Computed values

Compound & Symmetry & Case & Method & Remark & Result & lab value \\
\hline
In₆BAs₇ & R3m & - & PBEsol+D3 & - & volume 26 Å³ per atom & - \\
Co₃NiSi₈ (cobalt nickel silicide) & Cmmm & +4.5% uniaxial deformation along [100] & PBE & - & cell parameter a 7.925 Å; b-axis length 10.51 Å; c 3.793 Å; density 4.840 g cm⁻³; ⟨dNN⟩ 2.321 Å; distance from cobalt to the closest atom in its first coordination shell 2.315 Å & - \\
SbAlNP & R3m & fixed GaAlNP cell & PBE & without LO-TO splitting & highest-frequency Γ mode without LO–TO splitting 611 cm⁻¹ & - \\
cerium hexaboride (CeB₆) & Pm-3m & - & revPBE & - & calculated bandgap energy 0.0 eV & - \\
Pt3PdGeSi3 & Pm & -1.2% uniaxial strain along [010] & PBEsol & - & longest center-to-vertex distance in the Pt coordination polyhedron 2.984 Å; ⟨ε⊥⟩ 0.446 % & - \\
SnGe₃Se₂Te₂ & C2/m & - & MACE-MPA-0 (machine-learned potential) & without LO-TO splitting & highest-frequency Γ mode without LO–TO splitting 160 cm⁻¹ & - \\
InGaP2 & P3m1 & +3% biaxial strain in the (0001) plane & PBE & - & wavenumber of the lowest-lying optical phonon at the Brillouin zone centre (negative if imaginary) 49.34 cm⁻¹ & - \\
In2NSb & R3m & - & LDA & doubtful & average Fermi velocity 5.188 10⁵ m/s & - \\
BiGaSe₂Te & R3m & - & r2SCAN+D3(BJ)-ATM & - & formation energy per atom -0.4 eV atom⁻¹ & - \\
Ta₃Mo₃C₄Si₂ & P-3m1 & - & revPBE & doubtful: it includes the strain energy of another functional's geometry & formation energy per atom -0.3 eV atom⁻¹ & - \\
cubic perovskite strontium stannate & - & - & PBEsol & - & volume 14 Å³ per atom & SrSnO3 (Pnma): volume = 13.07 Å³/atom (diffraction) \\
NbSi2C3 & P3m1 & on the lattice of TiSi2C3 & PBE & doubtful: the average over energy may be far from the value at the Fermi level itself, and can even change the other way & electronic density of states near the Fermi level (within about 0.4 eV) 0.279 states/eV per atom & - \\
intermetallic Fe₂Pt₃Co₃ & P4mm & - & PBEsol & - & formation energy per atom -0.1 eV atom⁻¹ & - \\
InB3N3As & Pmm2 & - & PBE+D3(BJ) & - & wavenumber of the lowest-lying optical phonon at the Brillouin zone centre (negative if imaginary) -134.8 cm⁻¹ & - \\
LiAlSi (lithium aluminum silicide) & P4/nmm & - & PBEsol & - & bulk elastic modulus 46 GPa & - \\
potassium phosphide (K₃P) & P6₃/mmc & - & LDA & doubtful: it includes the strain energy of another functional's geometry & formation energy per atom -0.3 eV atom⁻¹ & - \\